DFT results

Pt4Sn (I4/m) by r2SCAN meta-GGA → compression modulus 226 GPa
CuGa2O2(PO4) (C2/c) by HSE06 hybrid DFT → magnetization M 0.00 μB/atom
orthorhombic PdS2 (Pbca) by r2SCAN meta-GGA → magnetization M 0.00 μB/atom
Li12Ca6PbSi5S24 (P222) by HSE06 hybrid DFT → calculated Eg 2.69 eV
Sb7O6F3 (R3m) by G0W0 from r²SCAN (with r²SCAN's spin-orbit coupling added) → calculated minimum direct band gap (G0W0+SOC) 3.43 eV, calculated difference between the direct and fundamental band gaps (G0W0+SOC) 0.05 eV
cubic perovskite SrFeO3 (Pm-3m) by r²SCAN+U → calculated Eg 0.00 eV; vs observed: SrFeO3 (Pm-3m): band gap 0.0 eV (film, ellipsometry)
ScAlSe3 (Pnma) by HSE06 hybrid DFT → calculated minimum vertical gap between the valence and conduction bands 2.68 eV, calculated electronic band gap Eg with SOC included 2.56 eV
KNbTe2 (Cm) by r²SCAN+rVV10 → compression modulus 44 GPa
AlNbCl8 (C2/c) by r²SCAN+rVV10 → shear elastic modulus 10 GPa, modulus of elasticity in tension 26 GPa
LiSbTe2(0001) slab (R-3m) by r2SCAN meta-GGA (remark: may be polar) → surface energy 0.50 J/m^2
alpha-LiAlO2 by G0W0 with the Bethe-Salpeter equation (from r²SCAN) → G0W0-BSE energy of the first direct exciton 9.45 eV, calculated exciton binding energy included in the optical gap 0.76 eV
Cu2NiIn (Cmcm) by r2SCAN meta-GGA → compression modulus 143 GPa